Calculated properties

According to PBEsol+SOC, VAu4 (#12) has a DOS near EF (about ±0.4 eV) of 0.764 states/eV per atom, a largest atomic spin magnetic moment of 1.916 μB and a largest orbital moment magnitude on any atom of 0.086 μB. Experiment gives VAu4 (I4/m) an ordered moment of 1 μB (for V, pulsed-field magnetization).
According to PBEsol, Hf4CoZn (#123) has a DOS near EF (about ±0.4 eV) of 0.744 states/eV per atom and a maximum phonon frequency at Γ (simulation cell) of 175.6 cm⁻¹.
According to HSE06, Pt5In (#10) has a DOS near EF (about ±0.4 eV) of 0.638 states/eV per atom.
At the r2SCAN+D3(BJ) level, RuSn2 (#140) shows a DOS near EF (about ±0.4 eV) of 0.608 states/eV per atom.
According to v2-sregTM, Hf4S3Se3Te2 (#156) has a DOS near EF (about ±0.4 eV) of 0.234 states/eV per atom.
At the OFR2 level, Sc6SnSi2Te3 (#12) shows a DOS near EF (about ±0.4 eV) of 0.255 states/eV per atom.
According to LDA, TiSn3Se8 (P2/m) (+3.6% uniaxial strain along [100]) has a DOS near EF (about ±0.4 eV) of 0.308 states/eV per atom.
At the HSE06+D3(BJ) level, Ta2Sn2S7Se (P3m1) shows a DOS near EF (about ±0.4 eV) of 0.235 states/eV per atom, a Hill shear modulus of 33.16 GPa, a modulus of elasticity (Hill average) of 81.74 GPa, a single-crystal elastic constant C11 of 161.6 GPa, a single-crystal elastic constant C12 of 45.38 GPa and a single-crystal elastic constant C13 of 15.78 GPa.
At the r2SCAN level, Ba2Bi3 (C2/m) shows a DOS near EF (about ±0.4 eV) of 0.405 states/eV per atom and a maximum phonon frequency at Γ (simulation cell) of 105.0 cm⁻¹.
According to r2SCAN+rVV10, CaTaO3 (#74) has a DOS near EF (about ±0.4 eV) of 0.320 states/eV per atom.
At the BEEF-vdW level, LaRu2Ge2N (#69) shows a DOS near EF (about ±0.4 eV) of 0.596 states/eV per atom.
At the r2SCAN level, Li2HfIn3 (#123) shows a DOS near EF (about ±0.4 eV) of 0.365 states/eV per atom and a maximum phonon frequency at Γ (simulation cell) of 335.1 cm⁻¹.
According to r2SCAN+SOC, Ta2NbCN2 (#44) has a DOS near EF (about ±0.4 eV) of 0.228 states/eV per atom.
At the HISS level, Mg6Ti2NbPb3 (#12) shows a DOS near EF (about ±0.4 eV) of 0.333 states/eV per atom and a mixing energy relative to Mg2TiPb and Mg2NbPb in the P4/mmm structure of -1.260 meV per atom.
According to LDA, Zr6CN5 (#162) (at the lattice parameters of Nb6CN5) has a DOS near EF (about ±0.4 eV) of 0.278 states/eV per atom.
At the r2SCAN+rVV10 level, Rh3Pd2PtO6 (#12) shows a DOS near EF (about ±0.4 eV) of 0.181 states/eV per atom.